First-principles data

r2SCAN+D3(BJ) run on MoReSe₄ (P6̄m2, no. 187), under 4.5 GPa finished: density of electronic states g(E) within roughly 0.2 eV on either side of the Fermi level = 0.544 states/eV per atom
HSE06@PBE run on SrBaZr2O6 (P4/mmm) finished: calculated lowest direct bandgap = 5.427 eV
GGA-PBE run on ZrGeSiO₆ (P2, no. 3) finished: conduction-band effective mass = 0.79 m_0
r²SCAN run on ordered In₀.₇₅Ga₀.₂₅P (P3m1, no. 156), -1% uniaxial deformation along [11̄00] finished: cell parameter a = 4.059 Å, length of lattice vector c = 27.00 Å, density = 4.609 g/cm³, average distance from each atom to its closest neighbor = 2.480 Å, shortest P nearest-neighbour distance = 2.369 Å, longest center-to-vertex distance in the P coordination polyhedron = 2.564 Å
GGA-PBE run on CaZrAg₂Pb₂ (P6̄2m, no. 189) finished: volume = 24 Å3/atom
GGA-PBE run on Hf₄VC₅ (R3̄m, no. 166) finished: density of electronic states g(E) within roughly 0.2 eV on either side of the Fermi level = 0.285 states/eV per atom
Vashishta (force field) run on low cristobalite (silicon(IV) oxide), under 6 GPa (remark: doubtful: it relaxed to a cell whose proportions differ from the given one's by over 8%) finished: volume = 11 Å3/atom; vs measured: SiO2 (P41212) at ambient pressure: volume 14.11 Å³/atom (10 K, diffraction)
GGA-PBE run on GaAl3S6 (R3), -0.8% biaxial strain in the (0001) plane finished: volume = 18 Å3/atom
GGA-PBE run on YHg (Pm-3m), on the lattice of CaHg finished: calculated band gap Eg = 0.0 eV
EAM (force field) run on Fe3Co2Ni (Cmmm), +3% uniaxial strain along [100] (remark: doubtful: it relaxed to a cell whose proportions differ from the given one's by over 8%) finished: volume = 12 Å3/atom
GGA-PBE run on elemental iron (Fm3̄m, no. 225) (remark: doubtful) finished: density of electronic states g(E) within roughly 0.2 eV on either side of the Fermi level = 1.608 states/eV per atom, average Fermi velocity = 3.766 10⁵ m/s
revPBE run on Ge2VSbTe5 (P3m1), -1.6% biaxial strain in the (0001) plane finished: density of electronic states g(E) within roughly 0.2 eV on either side of the Fermi level = 0.442 states/eV per atom, electron spin polarization in an energy window around EF = 90.29 %, largest on-site spin moment = 2.141 μB
MS2 run on Sr2ZrTiO6 (P4mm) finished: calculated band gap Eg = 2.9 eV
r²SCAN run on ordered Cd₀.₆Hg₀.₂Zn₀.₂Se (Cm, no. 8) finished: volume = 28 Å3/atom
MS2 run on Hg₃Se₂Te (P3̄m1, no. 164) (remark: doubtful) finished: density of electronic states g(E) within roughly 0.2 eV on either side of the Fermi level = 0.455 states/eV per atom
r²SCAN run on manganese monotelluride (Cmc2₁, no. 36), +1.5% uniaxial deformation along [010] finished: conduction-band effective mass = 0.75 m_0
GFN1-xTB (tight binding) run on ordered MoS₁.₅Se₀.₅ (P2₁/m, no. 11), (001)-plane biaxial strain: +2.4%, cell clamped out of plane (remark: doubtful: it relaxed to a cell whose proportions differ from the given one's by over 8%) finished: calculated band gap Eg = 0.8 eV; vs measured: MoS1.5Se0.5 (alloy, P63/mmc): optical gap 1.79 eV (1 layer, photoluminescence)
r²SCAN run on TiVO3 (R3c) (remark: not the ground state; doubtful: it includes the strain energy of another functional's geometry) finished: E_f = -2.9 eV/atom
PET-OMat-S (machine-learned potential) run on FeCoB2 (P21/m), +1% uniaxial strain along [100] finished: energy difference ΔE with respect to the unstrained lattice = 0.872 meV atom⁻¹, σ (uniaxial, tension positive) = 3.536 GPa
LAK run on TaTiN₂ (P6̄, no. 174), in the TaVN₂ lattice finished: density of electronic states g(E) within roughly 0.4 eV on either side of the Fermi level = 0.327 states/eV per atom
GGA-PBEsol run on carborundum (P6₃/mmc, no. 194) finished: volume = 8 Å3/atom; vs measured: SiC (51-layer polytype, R3m): volume 10.34 Å³/atom (diffraction)
GGA-PBEsol run on Na3LiAl4O8 (C2) finished: conduction-band effective mass = 0.44 m_0
DFT-LDA run on cubic gallium mononitride, under uniaxial strain of +2.4% in the [001] direction, other dimensions fixed finished: energy difference ΔE with respect to the unstrained lattice = 5.663 meV atom⁻¹, σ (uniaxial, tension positive) = 6.684 GPa
r2SCAN+rVV10 run on HS (Fm3̄m, no. 225) finished: density of electronic states g(E) within roughly 0.2 eV on either side of the Fermi level = 0.444 states/eV per atom, average Fermi velocity = 9.076 10⁵ m/s, ΔE relative to P41212 = 1335 meV atom⁻¹
DFT-LDA run on Bi₂SbS₃ (P3̄m1, no. 164) finished: volume = 23 Å3/atom
PBE0@PBE run on Li₄YTaO₆ (C2, no. 5), under uniaxial strain of +2.4% in the [100] direction, other dimensions fixed finished: calculated lowest direct bandgap = 6.589 eV
rigid-ion Morse (force field) run on ordered Ge₀.₅Si₀.₅O₂ (Cmmm, no. 65), under biaxial strain of -1.5% in the (001) plane (remark: without LO-TO splitting) finished: highest Γ-point phonon frequency = 1031 cm⁻¹
DFT-LDA run on Sr₂HfSnO₆ (I4/m, no. 87), +2% uniaxial deformation along [110] finished: energy difference ΔE with respect to the unstrained lattice = 4.048 meV atom⁻¹, σ (uniaxial, tension positive) = 4.914 GPa
optB88-vdW run on ordered GeS₁.₅Se₀.₅ (Imm2, no. 44), in the Sn₂S₃Se lattice finished: calculated band gap Eg = 0.0 eV
GGA-PBEsol run on W₂TaS₅Se, two-dimensional (2D) nanosheet (remark: doubtful) finished: work function = 5.5 eV
WC run on NaTl-type LiGa (remark: doubtful) finished: density of electronic states g(E) within roughly 0.2 eV on either side of the Fermi level = 0.133 states/eV per atom
r²SCAN run on molybdenum(IV) selenide, two-dimensional (2D) nanosheet, ε_biax = -2% in plane (remark: without LO-TO splitting) finished: highest Γ-point phonon frequency = 360 cm⁻¹